DFT results

PET-MAD-S 1.6 (machine-learned potential) run on GaN (gallium(III) nitride), +1% biaxial strain parallel to (10-10) (remark: without LO-TO splitting) finished: maximum zone-center phonon frequency (no LO-TO splitting) = 664 cm⁻¹; vs expt.: unstrained GaN (P63mc): highest zone-centre phonon = 692 cm⁻¹ (300 K, inelastic x-ray scattering)
HSE run on fluorite-type PtAl2 (space group Fm-3m), -2.4% uniaxial strain along [111] (remark: without LO-TO splitting) finished: maximum zone-center phonon frequency (no LO-TO splitting) = 303 cm⁻¹
DFT-LDA run on SnBr2 (stannous bromide) (space group #12), under 8 GPa pressure (remark: without LO-TO splitting) finished: maximum zone-center phonon frequency (no LO-TO splitting) = 186 cm⁻¹
r²SCAN run on AgInPdSc (space group #119), at the lattice parameters of ScIrPdIn (remark: without LO-TO splitting) finished: maximum zone-center phonon frequency (no LO-TO splitting) = 247 cm⁻¹
GGA-PBEsol run on C2SiTi (space group #115), -1% strain applied along the [001] axis (remark: without LO-TO splitting) finished: maximum zone-center phonon frequency (no LO-TO splitting) = 808 cm⁻¹
r²SCAN run on Cd2MgSe5Zn2 (space group #44) (remark: without LO-TO splitting) finished: maximum zone-center phonon frequency (no LO-TO splitting) = 321 cm⁻¹
EAM (force field) run on Ag2Au3Cu (space group #12), ε = +3% along [010], all other strain components zero (remark: without LO-TO splitting) finished: maximum zone-center phonon frequency (no LO-TO splitting) = 156 cm⁻¹
r²SCAN run on InKO2 (space group #194) (remark: without LO-TO splitting) finished: maximum zone-center phonon frequency (no LO-TO splitting) = 515 cm⁻¹
GFN1-xTB (tight binding) run on Nb7Cu (space group P4/mmm) (remark: without LO-TO splitting) finished: maximum zone-center phonon frequency (no LO-TO splitting) = 172 cm⁻¹
GGA-PBEsol run on BiCuOSe (space group #129), under 3 GPa pressure (remark: without LO-TO splitting) finished: maximum zone-center phonon frequency (no LO-TO splitting) = 430 cm⁻¹
GGA-PBEsol run on AgCuRb2Se4Zn2 (space group #12), ε = -2.4% along [100], all other strain components zero (remark: without LO-TO splitting) finished: maximum zone-center phonon frequency (no LO-TO splitting) = 318 cm⁻¹
GGA-PBEsol run on Mo2W5 (space group #166) (remark: without LO-TO splitting) finished: maximum zone-center phonon frequency (no LO-TO splitting) = 231 cm⁻¹
GGA-PBEsol run on BaTe4Tl2 (space group #125) (remark: without LO-TO splitting) finished: maximum zone-center phonon frequency (no LO-TO splitting) = 149 cm⁻¹
HSE run on LaPdMnGe2 (space group I-4m2), -1% biaxial strain in the (110) plane (remark: without LO-TO splitting) finished: maximum zone-center phonon frequency (no LO-TO splitting) = 238 cm⁻¹
GGA-PBEsol run on Ca6GeO8 (space group Fm-3m) (remark: without LO-TO splitting) finished: maximum zone-center phonon frequency (no LO-TO splitting) = 518 cm⁻¹
GGA-PBEsol run on H4KPt2Rb3 (space group #115), -2.4% strain applied along the [100] axis (remark: without LO-TO splitting) finished: maximum zone-center phonon frequency (no LO-TO splitting) = 2009 cm⁻¹